{"compound": "ZnP2", "space_group": "P63/mmc", "lab value": "ZnP2 (P43212): bulk modulus 62.91 GPa (listed as experimental)", "method": "r²SCAN", "K_0 [GPa]": 86}
{"compound": "TiAl2", "space_group": "Cmmm", "lab value": "volume 16.09 Å³/atom (diffraction)", "method": "PET-MAD-S 1.6 (machine-learned potential)", "V/N [Å3/atom]": 15.7}